alpha-quartz GeO2 (P3121), +3% biaxial strain in the (0001) plane, other dimensions held by r²SCAN (remark: without LO-TO splitting) → ω$_{max}$(Γ) 950 cm-1; vs observed: unstrained GeO2 (P3121): highest zone-centre phonon = 960 cm⁻¹ (Raman)
Au$_{2}$SnSb (R-3m) by PET-OMat-S (machine-learned potential) (remark: doubtful: it relaxed to a cell whose proportions differ from the given one's by over 8%; without LO-TO splitting) → ω$_{max}$(Γ) 120 cm-1
Sr$_{2}$AgGa (P4/mmm) by SG4 (remark: without LO-TO splitting) → ω$_{max}$(Γ) 119 cm-1
V$_{2}$Se (P4/nmm) by rVV10 (remark: without LO-TO splitting) → ω$_{max}$(Γ) 317 cm-1
In$_{7}$Sn$_{2}$ (P-31m) by HSE (remark: without LO-TO splitting) → ω$_{max}$(Γ) 103 cm-1
V2WSi6 (C222) by PET-MAD-S 1.6 (machine-learned potential) (remark: without LO-TO splitting) → ω$_{max}$(Γ) 451 cm-1
Zr$_{3}$TaV$_{4}$Ge$_{4}$ (I4mm) by GGA-PBEsol (remark: without LO-TO splitting) → ω$_{max}$(Γ) 319 cm-1
VRe2 (I4/mmm) by BEEF-vdW (remark: without LO-TO splitting) → ω$_{max}$(Γ) 280 cm-1
NaAgYInI$_{6}$ (R3), (0001) plane strained biaxially by +2%, remaining dimensions unchanged by r²SCAN (remark: without LO-TO splitting) → ω$_{max}$(Γ) 151 cm-1
Zr$_{4}$SnC$_{2}$Se (P-6m2) by GGA-PBEsol (remark: without LO-TO splitting) → ω$_{max}$(Γ) 567 cm-1
CsLi2VO4 (I-42m) by PET-MAD-S 1.6 (machine-learned potential) (remark: without LO-TO splitting) → ω$_{max}$(Γ) 820 cm-1
AlN, -1% axial strain in the [0001] direction by r²SCAN (remark: without LO-TO splitting) → ω$_{max}$(Γ) 747 cm-1; vs observed: AlN (F-43m): highest zone-centre phonon = 646 cm⁻¹ (film, infrared spectroscopic ellipsometry)
CaRuO4 (I41/a), +1% biaxial strain in the (001) plane by r²SCAN (remark: without LO-TO splitting) → ω$_{max}$(Γ) 830 cm-1
CuZr3N4 (I4/mmm) by GGA-PBEsol (remark: without LO-TO splitting) → ω$_{max}$(Γ) 505 cm-1
ordered Cd$_{0.75}$Zn$_{0.25}$O (Pm), [001]–[010] shear strain: +1.8% by PET-OMAD-S (machine-learned potential) (remark: without LO-TO splitting) → ω$_{max}$(Γ) 495 cm-1
Zn$_{5}$S$_{2}$SeTe$_{2}$ (R3m) by GGA-PBEsol (remark: without LO-TO splitting) → ω$_{max}$(Γ) 324 cm-1
MgAg$_{2}$GeSe$_{4}$ (I-4) by GGA-PBEsol (remark: without LO-TO splitting) → ω$_{max}$(Γ) 274 cm-1
ordered ScAs$_{0.25}$Sb$_{0.75}$ (Cmmm) by MACE-MPA-0 (machine-learned potential) (remark: without LO-TO splitting) → ω$_{max}$(Γ) 249 cm-1
BaLu$_{2}$Se$_{4}$ (Fd-3m) by MACE-MPA-0 (machine-learned potential) (remark: without LO-TO splitting) → ω$_{max}$(Γ) 185 cm-1
BiAsSe$_{3}$ (R3m), under 3 GPa by rVV10 (remark: without LO-TO splitting) → ω$_{max}$(Γ) 209 cm-1
2H-SnS$_{2}$ (P-3m1), +0.8% biaxial strain parallel to (10-10) by r²SCAN+D3(BJ) (remark: without LO-TO splitting) → ω$_{max}$(Γ) 344 cm-1; vs observed: unstrained SnS2 (P-3m1): highest zone-centre phonon = 339 cm⁻¹ (single crystal, room-temperature far-infrared reflectivity)
V2AlZn5 (C222) by PET-OMat-S (machine-learned potential) (remark: without LO-TO splitting) → ω$_{max}$(Γ) 281 cm-1
La$_{2}$Ga$_{2}$O$_{2}$Se$_{3}$S (Pmc2$_{1}$) by HSE (remark: without LO-TO splitting) → ω$_{max}$(Γ) 687 cm-1
CsLaSe2O8 (P-3m1) by MACE-MPA-0 (machine-learned potential) (remark: without LO-TO splitting) → ω$_{max}$(Γ) 884 cm-1
ZrSe$_{2}$ (P2$_{1}$/m) by r²SCAN (remark: without LO-TO splitting) → ω$_{max}$(Γ) 238 cm-1
Ta2ZnAl (Amm2), +3% biaxial strain in the (001) plane by r²SCAN (remark: without LO-TO splitting) → ω$_{max}$(Γ) 360 cm-1
In$_{3}$Ga$_{2}$P$_{2}$Sb$_{3}$ (C2), +0.8% biaxial strain parallel to (010) by r²SCAN (remark: without LO-TO splitting) → ω$_{max}$(Γ) 328 cm-1
HfSeH2 (R3m), -1.5% biaxial strain in the (0001) plane by HSE (remark: without LO-TO splitting) → ω$_{max}$(Γ) 1487 cm-1
CuSnSbTe (R3m) by r²SCAN (remark: without LO-TO splitting) → ω$_{max}$(Γ) 200 cm-1
ordered ZnS$_{0.6}$Te$_{0.4}$ (I-4m2) by GGA-PBEsol (remark: without LO-TO splitting) → ω$_{max}$(Γ) 300 cm-1
ScPb2NbO6 (Amm2) by r²SCAN (remark: without LO-TO splitting) → ω$_{max}$(Γ) 742 cm-1
RuPt3Ni2 (P3m1), on the lattice of RuCo3Ni2 by GGA-PBEsol (remark: without LO-TO splitting) → ω$_{max}$(Γ) 436 cm-1